First-principles data

Formula	Symmetry	System	Method	Remark	Result	experimental value
GeSb2S4	-	two-dimensional (2D) nanosheet	LDA	doubtful	electron affinity 4.94 eV	-
AlBN2	P3m1, #156	-	GW (G0W0@PBE)	-	computed band gap Eg 5.35 eV	-
VCoSi	F-43m	-	MACE-MPA-0 (machine-learned potential)	-	atomic volume 13.6 Å³ per atom	VCoSi (Pnma): volume 12.23 Å³/atom (293 K, diffraction)
PbGe	P63mc, #186	-0.75% biaxial strain in the (11-20) plane	PBEsol	-	density of electronic states g(E) within roughly 0.2 eV on either side of the Fermi level 0.169 states/eV per atom; Fermi velocity averaged over the Fermi surface 4.816 10⁵ m/s; energy relative to the unstrained structure 0.886 meV per atom; avg. in-plane stress (+ = tension) -0.607 GPa	-
Li2TiO3	Immm	-	PBE	-	computed lowest direct bandgap 2.429 eV	-
FeTaS4	Cmmm, #65	+1% biaxial strain in the (001) plane, other dimensions held	SevenNet-l3i5 (machine-learned potential)	-	energy relative to the unstrained structure 2.455 meV per atom; avg. in-plane stress (+ = tension) 2.120 GPa	-
MnFe2Co3	P4/mmm, #123	-	PET-OMat-S (machine-learned potential)	-	bulk elastic modulus 137 GPa	-
TaWSSe3	Pm, #6	-1.5% uniaxial strain along [100]	r2SCAN+D3(BJ)	-	longest center-to-vertex distance in the W coordination polyhedron 2.546 Å; average Poisson strain 0.300 %	-